DFT results

With r2SCAN+rVV10, we obtain for RbRuBrF5 (P21/m) a largest atomic magnetic moment of 1.44 μB, a spontaneous magnetization of 0.00 T and a magnetic energy difference ΔE = E_other − EFM (lowest-energy other order) of -73.1 meV per magnetic atom. Calculations on SrFe2O3Cl2 (Immm) with r2SCAN+U yield a net magnetic moment μ of 0.00 μ_B/atom. Calculations on LuHf2TaO8 (C2) with r2SCAN yield a formation energy per atom of -3.64 eV/atom. In experiments on PtBr2 (phase not stated), the formation enthalpy is -82 kJ/mol (298 K). Calculations on PtBr2 (platinum dibromide) (C2/m) with rev-vdW-DF2 yield a formation energy per atom of -0.13 eV/atom. With r2SCAN+rVV10, we obtain for NaTi2VSe4 (P-3m1) (element: Na) an average binding energy of the Na atoms of 1.52 eV/atom, a V_avg for 100% Na extraction of 1.52 V, a volume expansion on Na insertion, relative to the empty host of 12.3 %, an energy above the convex hull of competing phases for the host emptied of all sodium of 85 meV atom⁻¹ and an average Na binding energy of 1.52 eV. Calculations on Cs2CeI6 (Fm-3m) with r2SCAN+rVV10 yield a volume of 45.8 Å^3/atom. With r2SCAN, we obtain for Sc2Al (P-62c) a volume of 21.8 Å^3/atom. Calculations on ordered RuGa0.5Al1.5 (C2) with r2SCAN yield a rigidity modulus of 111.7 GPa and an elastic modulus of 279 GPa. Calculations on Fe2RhB (Cmcm) with r2SCAN yield a ρ_calc of 8.54 g/cm³, an energy above the convex hull of competing phases of 196 meV atom⁻¹, an atomisation energy per atom of 5.32 eV/atom and a DOS at EF of 0.49 per eV per atom. With r2SCAN, we obtain for Re2OsC (P-6m2) a rigidity modulus of 271.3 GPa and an elastic modulus of 671 GPa. With r2SCAN+rVV10, we obtain for MnAlSb2O6 (P-1) a rigidity modulus of 28 GPa and an elastic modulus of 70 GPa. With an independent-particle absorption spectrum (r2SCAN, shifted to HSE06's gap), we obtain for YNbO4 (yttrium orthoniobate) (P2/c) (gap: HSE06, wavelength: 589, thickness: 500) an Abbe number Vd of 36.0. Calculations on NaNi3BiS2 (R-3m) with r2SCAN+rVV10 yield a ρ_calc of 6.39 g/cm³, an energy above the convex hull of competing phases of 118 meV atom⁻¹, an atomisation energy per atom of 3.91 eV/atom and a DOS at EF of 0.47 per eV per atom. With r2SCAN+U, we obtain for Hg2MnUO6 (P21/c) a ρ_calc of 9.87 g/cm³ and an energy above the convex hull of competing phases of 83 meV atom⁻¹. As measured, NaTaO3 (perovskite type, Pnma) has a density of 7.119 g/cm³ (X-ray cell volume). With r2SCAN, we obtain for NaTaO3 (sodium tantalum oxide) (R-3) (no spin) a ρ_calc of 6.52 g/cm³ and an atomisation energy per atom of 6.38 eV/atom. When KGdTe4 (P4/nbm) is measured, the volume is 33.85 Å³/atom (diffraction). With r2SCAN+rVV10, we obtain for KGdTe4 (P4/nbm) a volume of 33.8 Å^3/atom.